Simulation summary

Compound, Space group, Case, experiment, Method, Remark, Result
HgCd3S2Se2, R3m, -, -, HSE06, -, formation enthalpy -0.62 eV atom⁻¹
C8H6S2, "P21/c, monoclinic", +2.4% shear strain between [001] and [010], -, rVV10, without LO-TO splitting, highest optical phonon frequency at Γ 3166 cm⁻¹
ordered Hf0.5Ti0.5AuCuIn, "I-4, tetragonal", -, -, PBEsol, -, calculated Eg 0.00 eV
V3Pt, "Pm-3m, cubic", -, a = 3.918 Å (diffraction), r2SCAN, -, density ρ 10.44 g/cm3; average nearest-neighbor distance 2.695 Å; a-axis lattice constant 3.811 Å; Pt-site bond length averaged over the 12 nearest neighbours 2.695 Å
Ta5TiGa2C2, "Amm2, orthorhombic", -, -, MACE-MPA-0 (machine-learned potential), -, lowest zone-center optical phonon frequency (negative if imaginary) 75.37 cm⁻¹
Zn4BiSe2Cl, I4/mmm, -, -, MACE-MPA-0 (machine-learned potential), -, arithmetic mean of the Voigt and Reuss shear moduli 20.58 GPa; Young's modulus (Voigt–Reuss–Hill average) 54.92 GPa; single-crystal elastic constant C11 91.28 GPa; single-crystal elastic constant C12 34.46 GPa; single-crystal elastic constant C13 40.30 GPa; single-crystal elastic constant C33 84.87 GPa
NaScTe2, "R-3m, rhombohedral", -, -, MACE-MPA-0 (machine-learned potential), -, formation enthalpy -1.22 eV atom⁻¹
Fe3Co4Sn2, P-3m1, -, -, HSE06, -, volume per atom 13.6 Å3/atom
RhSi4O10, P4/ncc, -, -, r2SCAN+rVV10, -, volume per atom 13.4 Å3/atom
ordered Sn0.5Ge0.5Se0.25Te0.75, "Pm, monoclinic", -0.8% uniaxial strain along [010], -, rev-vdW-DF2, -, strain energy per atom 0.241 meV atom⁻¹; applied uniaxial stress (σ > 0 for tension) -0.329 GPa
Ti2GaN MAX phase, -, -0.8% uniaxial strain along [1-100], -, HISS+SOC, -, calculated Eg 0.00 eV
La8Sb3As2S3, "C2/m, monoclinic", -, -, HSE06, -, calculated Eg 0.00 eV
NbSn3Se6Te2, P3m1, -, -, r2SCAN+D3(BJ), -, density ρ 6.339 g/cm3; average nearest-neighbor distance 2.768 Å; a-axis lattice constant 3.700 Å; lattice constant c 26.03 Å; Sn-site bond length averaged over the 6 nearest neighbours 2.912 Å
MnFe3PtNi3, "Imm2, orthorhombic", -, -, PBEsol, -, magnetization M 1.53 Bohr magnetons per atom
TiP, "Fm-3m, cubic", -, -, MACE-MPA-0 (machine-learned potential), -, volume per atom 15.0 Å3/atom
GeSc2Te4, R3m, -, -, SevenNet-l3i5 (machine-learned potential), doubtful: it includes the strain energy of another functional's geometry, formation enthalpy -0.86 eV atom⁻¹